{"compound": "CdZn2Te3", "space_group": "P63mc", "method": "HSEsol", "calculated largest gap near EF [eV]": 1.671, "calculated ε(lowest unoccupied) − ε(highest occupied) [eV]": 1.671}
{"compound": "ZnI2O6", "space_group": "P3", "system": "neutral I vacancy (site 2 of 2), 27-atom cell", "method": "PBE+D4", "calculated largest gap near EF [eV]": 1.569, "calculated ε(lowest unoccupied) − ε(highest occupied) [eV]": 0.000, "experiment": "undoped ZnI2O6 (P21): band gap 3.9 eV (powder, optical absorption edge)"}
{"compound": "Hf2GeSiO8", "space_group": "I-4, No. 82", "system": "neutral interstitial oxygen (O_i), 24-site supercell", "method": "DFT-PBEsol", "calculated largest gap near EF [eV]": 4.265, "calculated ε(lowest unoccupied) − ε(highest occupied) [eV]": 4.265}
{"compound": "Ga5AlN6 (gallium aluminum nitride)", "space_group": "Cm, No. 8", "system": "neutral aluminum-on-gallium antisite defect (Al_Ga) (site 3 of 5), 24-site supercell", "method": "mBJ", "calculated largest gap near EF [eV]": 3.519, "calculated ε(lowest unoccupied) − ε(highest occupied) [eV]": 3.519}
{"compound": "CdZnSn2O6 (cadmium zinc tin oxide)", "space_group": "R3, No. 146", "system": "neutral zinc-on-cadmium antisite defect (Zn_Cd), 40-site supercell", "method": "DFT (LDA)", "calculated largest gap near EF [eV]": 0.932, "calculated ε(lowest unoccupied) − ε(highest occupied) [eV]": 0.932}
{"compound": "Ge2Si5C", "space_group": "I-4", "system": "neutral Ge-on-Si antisite (next to 1 C), 32-atom cell", "method": "DFT-PBE", "calculated largest gap near EF [eV]": 0.243, "calculated ε(lowest unoccupied) − ε(highest occupied) [eV]": 0.243}
{"compound": "ordered GaP0.25As0.75", "space_group": "Pmm2, No. 25", "system": "neutral arsenic-site vacancy (V_As) (site 2 of 2), 32-site supercell", "method": "PBE+D3(BJ)", "calculated largest gap near EF [eV]": 0.673, "calculated ε(lowest unoccupied) − ε(highest occupied) [eV]": 0.000, "experiment": "GaP0.25As0.75 (alloy, F-43m): band gap 1.72 eV (film, photoluminescence)"}
{"compound": "Ga4Te3Se", "space_group": "P3m1", "method": "HSE06@PBE", "calculated largest gap near EF [eV]": 0.885, "calculated ε(lowest unoccupied) − ε(highest occupied) [eV]": 0.885}